At the GW (G₀W₀@PBE) level, NaMgAs (P4/nmm) (-2% biaxial strain in the (001) plane) shows a calculated E_gap of 1.94 eV.

According to PBE, KAsS2 (R-3m, rhombohedral) has a lowest zone-center optical phonon frequency (negative if imaginary) of 26.47 cm^-1.

According to PBE, rock salt BaS (+2% (001) biaxial strain) has a cell volume per atom of 35.2 Å³ per atom. As measured, unstrained BaS (Fm-3m) has a volume of 32.58 Å³/atom (diffraction).

According to PBEsol, HfSiC2 (P3m1, trigonal) has an electron band mass of 0.34 m0.

At the PBEsol level, MgSiO3 (R-3c) shows a density of 3.194 g cm⁻³, an average nearest-neighbor distance ⟨dNN⟩ of 1.691 Å, a cell parameter a of 4.998 Å, a c lattice constant of 14.48 Å and an average distance from the Si site to its 3 nearest neighbors of 1.592 Å. When MgSiO3 (enstatite, Pbca) is measured, the density is 3.209 g/cm³ (298 K, specific gravity).

At the PBEsol level, AgAlTe2 (I-42d, tetragonal) shows a formation enthalpy of -0.30 eV per atom.

According to PBE, rock salt LaS (Fm-3m, cubic) has a DOS within ~0.2 eV of EF of 0.574 states/eV per atom, an avg. Fermi velocity vF of 7.034 10⁵ m/s, an intraband plasma frequency ωp (isotropic average) of 5.725 eV and a direction-averaged ρλ of 11.39 10⁻¹⁶ Ω m².

At the r²SCAN level, Ba2N (R-3m, rhombohedral) (+2.4% (0001) biaxial strain) shows a DOS within ~0.2 eV of EF of 0.469 states/eV per atom, an avg. Fermi velocity vF of 3.432 10⁵ m/s, an intraband plasma frequency ωp (isotropic average) of 2.126 eV, an ab-plane unscreened plasma frequency of 2.582 eV, a Drude plasma energy ħω_p along the c axis of 0.471 eV and a direction-averaged ρλ of 43.58 10⁻¹⁶ Ω m².